First-principles data

HfZrTiSe6 (Cm) | rev-vdW-DF2 | volume: 24 Å³/atom
PdNi4Cu4In3 (P3m1) | AM05 (remark: doubtful: it includes the strain energy of another functional's geometry) | formation energy: 0.0 eV/atom
Ti2FeIr2PdAl2 (P-4m2) | PBEsol+SOC | density of states within about 0.2 eV of the Fermi level: 0.480 states/eV per atom | largest spin moment on one atom: 0.714 μB | largest orbital moment on one atom, in size: 0.003 μB
Ga3BN2Sb2 (Pm) | BEEF-vdW (remark: doubtful: it includes the strain energy of another functional's geometry) | formation energy: 0.0 eV/atom
In2C3P6 (Cmmm) | PBEsol (remark: doubtful: it relaxed to a cell whose proportions differ from the given one's by over 8%) | volume: 20 Å³/atom
Nb2Mo2CN3 (P3m1) | PBEsol | calculated band gap: 0.0 eV
CsMnFeCl6 (P-31m) | WC (remark: doubtful: it includes the strain energy of another functional's geometry) | formation energy: -1.3 eV/atom
V3As2 (P4/m), (110) biaxial strain, ε = -4.5% | PBEsol | volume: 13 Å³/atom [experiment: unstrained V3As2 (P4/m): volume = 14.78 Å³/atom (diffraction)]
Ni3PtPd3Al (C2/c) | BEEF-vdW | magnetic moment: 0.2 μB/atom
K2O (Pnma) | PBEsol | volume: 20 Å³/atom [experiment: K2O (Fm-3m): volume = 22.22 Å³/atom (diffraction)]
Hf3Zr2NbN6 (P3m1) | PET-OMAD-S (machine-learned potential) | elastic constant C44: 134.0 GPa | Poisson's ratio (Hill average): 0.256 | longitudinal speed of sound in a polycrystal: 6.354 km/s | transverse speed of sound in a polycrystal: 3.640 km/s | elastic Debye temperature: 536.3 K
Co2Ga2Ge (P-3m1) | r²SCAN | formation energy: -0.2 eV/atom